First-principles data

| compound | symmetry | case | theory | remark | result | experiment |
|---|---|---|---|---|---|---|
| tetragonal ordered Cd0.5Zn0.5SiAs2 | I-4 | (100) biaxial strain, ε = +1% | DFT (PBEsol) | - | energy relative to the unstrained cell 1.446 meV/atom; mean in-plane stress, positive in tension 1.021 GPa | - |
| tetragonal PdO | P42/mmc | +1% uniaxial strain along [001] | LAK | - | energy relative to the unstrained cell 0.744 meV/atom; uniaxial stress, positive in tension 1.877 GPa | - |
| tetragonal TiRu5Si4 | P4/mmm | - | DFT (PBEsol) | - | density of states within about 0.2 eV of the Fermi level 0.224 states/eV per atom; shear modulus (Hill average) 114.7 GPa; Young's modulus (Hill average) 300.9 GPa; elastic constant C11 486.5 GPa; elastic constant C12 142.8 GPa; elastic constant C13 164.0 GPa | - |
| tetragonal AZTS | I-42m | (001) biaxial strain, ε = +1% | DFT (PBEsol) | - | lowest optical phonon at the zone centre (negative if imaginary) 46.17 cm⁻¹ | - |
| orthorhombic AgRe3 | Cmmm | - | DFT (PBEsol) | - | lowest optical phonon at the zone centre (negative if imaginary) -91.73 cm⁻¹ | - |
| Pb2CdSnS4 | R3m | - | optB88-vdW | - | volume 25.5 Å³/atom | - |
| Na3TeF | Pm-3m | at 4 GPa | DFT (r2SCAN) | - | volume 18.4 Å³/atom | - |
| AlB2-type HfB2 | P6/mmm | +1% uniaxial strain along [1-100] | DFT (r2SCAN) | - | density of states within about 0.2 eV of the Fermi level 0.091 states/eV per atom; energy relative to the unstrained cell 1.783 meV/atom; uniaxial stress, positive in tension 5.696 GPa | - |
| tetragonal MnV3 | P4/mmm | - | PET-OMat-S (machine-learned potential) | - | volume 12.6 Å³/atom | - |
| In2Al2As3P | R3m | - | r²SCAN+SOC | doubtful: it includes the strain energy of another functional's geometry | formation energy -0.49 eV/atom | - |
| tetragonal RhLaCa2Sr | P4/mmm | - | PBEsol+DMFT | - | calculated band gap 0.00 eV | - |
| Tl2CdZnF6 | P4/mmm | - | DFT (PBEsol) | - | mean electron effective mass 0.52 m_e | - |
| CsSrBr3 | Pnma | - | PET-OMat-S (machine-learned potential) | - | formation energy -2.16 eV/atom | - |
| orthorhombic Y4CS2 | Cmmm | - | MS-B86bl | doubtful: it includes the strain energy of another functional's geometry | formation energy -1.36 eV/atom | - |
| monoclinic ordered Ga0.75Al0.25Sb | Pm | - | DFT (r2SCAN) | - | calculated band gap 0.46 eV | - |
| tetragonal Sn4CdSe5 | I4/m | - | DFT (PBEsol) | - | elastic constant C44 14.65 GPa; Poisson's ratio (Hill average) 0.304; longitudinal speed of sound in a polycrystal 3.734 km/s; transverse speed of sound in a polycrystal 1.982 km/s; elastic Debye temperature 223.6 K | - |
| tetragonal NiPtRu2 | P4mm | - | DFT (PBEsol) | - | lowest optical phonon at the zone centre (negative if imaginary) 112.2 cm⁻¹; resistivity from phonons at 300 K (in the basal plane) 11.15 μΩ cm; resistivity from phonons at 300 K (along c) 16.54 μΩ cm; electron-phonon coupling constant λ 0.498; electrons' mean free path at 300 K 4.785 nm | - |
| infinite-layer CuSrO2 | - | - | hybrid DFT (HSE06) | without LO-TO splitting | highest zone-center phonon frequency 511 cm-1 | CuSrO2 (Cmcm): highest zone-centre phonon = 580 cm⁻¹ (single crystal, polarized far-infrared reflectivity fit) |
| tetragonal cobalt disilicide | I4/mcm | under 6 GPa | DFT (LDA) | - | volume 11.3 Å³/atom | CoSi2 (Fm-3m) at ambient pressure: volume = 12.87 Å³/atom (diffraction) |
| BaAg2Si2 | I4/mmm | +2% biaxial strain in the (110) plane, other dimensions held | r²SCAN+SOC | - | density of states within about 0.2 eV of the Fermi level 0.355 states/eV per atom; energy relative to the unstrained cell 8.606 meV/atom; mean in-plane stress, positive in tension 2.993 GPa | - |
| tetragonal AlIn2P2As | I-4m2 | biaxially strained by +1.6% in the (001) plane, cell otherwise fixed | hybrid DFT (HSE06) | - | calculated band gap 1.54 eV | - |
| ZnIn2SnN4 | I-4 | +6.75% shear strain between [100] and [001] | DFT (r2SCAN) | - | energy relative to the unstrained cell 19.09 meV/atom; shear stress 6.247 GPa | - |
| ZrSn2 | Fddd | - | DFT (r2SCAN) | - | phonon-limited resistivity at 300 K 15.8 μΩ cm | - |
| trigonal Y3As2Bi | P-3m1 | (0001) biaxial strain, ε = -1.6% | OFR2 | - | volume 25.5 Å³/atom | - |